DFT results

We ran PET-OMat-S+D3(BJ) (machine-learned potential) on ZrSHCl (R3m) and found that its lowest q = 0 optical phonon frequency ν_opt (minus sign if imaginary) is 186.4 cm-1.
When Ti2TaW2N5 (#156) is calculated with DFT-HSE06, the calculated energy gap is 0.00 eV.
We ran DFT-HSE06 on CaMg2Sb2 (P-3m1) (+0.5% uniaxial strain along [11-20]) and found that its calculated energy gap is 1.30 eV.
When Cs2OsZnC6N6 (Fm-3m) is calculated with TASK, the directionally averaged hole effective mass (harmonic mean) is 1.729 mₑ and the optical transition energy (median) is 9.379 eV.
When dehydroxylated pyrophyllite (Al2Si4O11) ((001) plane strained biaxially by +2.25%) is calculated with HSE06+D3(BJ), the lowest q = 0 optical phonon frequency ν_opt (minus sign if imaginary) is 94.60 cm-1.
When InAlS2 (#5) is calculated with DFT-r2SCAN (remark: doubtful: this method may have relaxed the cell to another structure than the given one), the average high-frequency dielectric constant is 5.750.
We ran HSEsol on MnCuGa (#194) ((11-20) plane strained biaxially by +1.6%) and found that its average DOS within approximately ±0.2 eV of the Fermi level is 0.315 states/eV per atom, its electron spin polarization in an energy window around E_F is -33.69 % and its largest on-site spin moment is 4.192 μ_B.
We ran MACE-MPA-0 (machine-learned potential) on Ni2PtMn (#123) (remark: without LO-TO splitting) and found that its highest Γ-point phonon frequency is 247 cm-1.
When NbCu2 (I4/mmm) is calculated with DFT-PBEsol (remark: without LO-TO splitting), the highest Γ-point phonon frequency is 229 cm-1.
We ran DFT-PBEsol on SnHf2SiO8 (#65) and found that its mean atomic volume is 11.2 Å³ per atom.
When Ba4Li3AgSb4 (Imm2) is calculated with DFT (LDA), the calculated energy gap is 0.47 eV.
We ran DFT-PBEsol on Ag4TeSe (#4) and found that its enthalpy of formation is -0.03 eV per atom.
We ran DFT-PBEsol on MgCdHgTe3 (#115) and found that its mean atomic volume is 34.0 Å³ per atom.
When Pb2CdS3 (#71) is calculated with DFT-r2SCAN, the calculated energy gap is 0.90 eV.
We ran DFT-r2SCAN on MgLaCu2 (#225) ((111) plane strained biaxially by +3.6%) and found that its average DOS within approximately ±0.2 eV of the Fermi level is 0.703 states/eV per atom, its ⟨v_F⟩ is 4.280 10⁵ m/s and its direction-averaged in-plane stress σ_ip (positive for tension) is 2.630 GPa.
We ran DFT-HSE06 on ScCo2Sn (#225) (at 15 GPa) and found that its average DOS within approximately ±0.2 eV of the Fermi level is 0.758 states/eV per atom, its electron spin polarization in an energy window around E_F is -56.16 % and its largest on-site spin moment is 1.407 μ_B. When ScCo2Sn (Fm-3m) at ambient pressure is measured, the ordered moment is 0.55 μB (for Co, magnetization at 5 K).